Calculated properties

Formula; Space group; Case; Functional; Remark; Result; experimental value
MgTi2O2(AsO4)2; P21/c, monoclinic; -; r2SCAN+rVV10; -; V/N 12.3 A^3/atom; -
Ta3W2Ni4; R-3m; -; r²SCAN; -; V/N 13.9 A^3/atom; -
Be2HfN2; P63/mmc; -; r²SCAN; -; magnetization M 0.00 Bohr magnetons per atom; -
WO3; P212121, orthorhombic; -; r2SCAN+U; -; V/N 16.9 A^3/atom; WO3 (P21/c): volume 13.24 Å³/atom (diffraction)
RbCa2Mo2ReO12; P2/c, monoclinic; -; r²SCAN; -; formation energy -2.49 eV per atom; -
Ti9O2N8 (0001) surface; R-3m, rhombohedral; -; r²SCAN; -; surface energy σ 0.04 J/m2; -
CaMgTe2; R-3m, rhombohedral; -; r²SCAN; -; V/N 29.3 A^3/atom; -
LiAl7As6S2; P-4m2, tetragonal; -; G0W0 with spin-orbit coupling; -; calculated band-gap energy 2.64 eV; -
ThHfTa2N6; Pmc21; -; r²SCAN; -; bulk modulus B 230 GPa; -
TaRu3; Pm-3m, cubic; -; PBEsol; -; bulk modulus B 306 GPa; -
In3N; Imm2, orthorhombic; -; LDA; -; "G 19 GPa; modulus of elasticity 50 GPa"; -
KAlTa4Te4; P4/m, tetragonal; -; r2SCAN+rVV10; -; "surface energy weighted by Wulff facet area fractions 0.18 J/m2; fractional area of the dominant set of symmetry-equivalent faces on the Wulff polyhedron 92 %; degree of flatness of the equilibrium particle shape 1; elongation ratio of the Wulff shape 6.5; Wulff crystal sphericity 0.61; 5 nm particle formation energy -0.460 eV per atom"; -
Cd2ZnGaSbTe3; Pmn21, orthorhombic; -; HSE06; -; calculated band-gap energy 1.34 eV; -
MgSe; Pa-3, cubic; -; r2SCAN+rVV10; -; formation energy -1.35 eV per atom; MgSe (phase not stated): formation enthalpy -65.2 kcal/mol (298 K)
SmCo2B2; I4/mmm, tetragonal; -; r²SCAN; 4f levels left out; calculated band-gap energy 0.00 eV; -
Sc3Zr2N; P63/mmc, hexagonal; -; r²SCAN; -; "D_calc 4.63 g/cc; energy above the convex hull of competing phases 67 meV/atom; atomisation energy per atom 5.38 eV per atom; Fermi-level density of states 0.85 per eV per atom"; -
Li2MgGeTe4; I-42m, tetragonal; -; r2SCAN+rVV10; -; "D_calc 4.24 g/cc; energy above the convex hull of competing phases 33 meV/atom; atomisation energy per atom 3.09 eV per atom"; -
Ti15Sn4WO40; P1, triclinic; -; r2SCANh; -; calculated band-gap energy 1.05 eV; -
ordered Hf0.5Ti2.5C2N (01-14) surface; P3m1, trigonal; -; r²SCAN; -; ΔE_ads of undissociated NH3 at the r²SCAN level -1.03 eV; -
ScMg3; I-43m, cubic; -; r²SCAN; -; formation energy 0.01 eV per atom; -
HfFeAl; Cmcm, orthorhombic; -; r²SCAN; -; "D_calc 9.21 g/cc; energy above the convex hull of competing phases 17 meV/atom; atomisation energy per atom 5.26 eV per atom; Fermi-level density of states 0.55 per eV per atom"; -
KHf2Ti2N5; C2/m, monoclinic; -; PBEsol; -; V/N 11.4 A^3/atom; -
Os3Te2Se6; R-3, rhombohedral; -; HSE06; -; calculated band-gap energy 0.00 eV; -
TlHoW2O8 (110) surface; C2/c, monoclinic; -; r²SCAN; 4f levels left out; ionization energy 6.60 eV; -
ScSiS3; R-3, rhombohedral; -; r2SCAN+rVV10; -; magnetization M 0.00 Bohr magnetons per atom; -
Fe3Se4; C2/m, monoclinic; -; r²SCAN; -; formation energy -0.33 eV per atom; formation enthalpy -212.2 kJ/mol, or -0.3142 eV/atom
BiGaF8; C2/m; -; r2SCAN+rVV10; -; "electron density-of-states effective mass 1.10 m_0; hole DOS mass 16.69 m_0; minimum energy separation to the next conduction band for states near the CBM 0.26 eV; minimum directional electron effective mass 1.08 m_0; electron effective mass in the heaviest direction 1.23 m_0; magnitude of the exchange splitting of the conduction band edge 0.00 eV"; -
YHfOs4; P63mc, hexagonal; no spin; r²SCAN; -; V/N 17.2 A^3/atom; -
La2Pd3Ga7; P-6m2; (10-10) surface; the study of adsorption in HSE06+D4 (starting from r2SCAN's structures); -; "energy change on hydrogen adsorption using the HSE06 hybrid functional with Grimme's D4 dispersion -0.49 eV; energy of adsorption of CO from the D4-corrected HSE06 hybrid functional -0.94 eV; E_ads(H) − E_ads(CO) (HSE06+D4) 0.45 eV"; -
ordered PdHg0.75Cd0.25; I4/mmm, tetragonal; -; r²SCAN; -; "D_calc 13.65 g/cc; energy above the convex hull of competing phases -2 meV/atom; atomisation energy per atom 2.65 eV per atom; Fermi-level density of states 0.24 per eV per atom"; -
Ag2ZrO3; C2/m, monoclinic; -; r²SCAN; -; formation energy -1.89 eV per atom; -
Na18MnV5Cl36; P-1, triclinic; -; HSE06; the magnetic order is undecided; "maximum local magnetic moment 3.74 μ_B; volume magnetization μ0M 0.12 T; energy advantage of parallel spin alignment over the best alternative arrangement 1 meV per magnetic atom"; -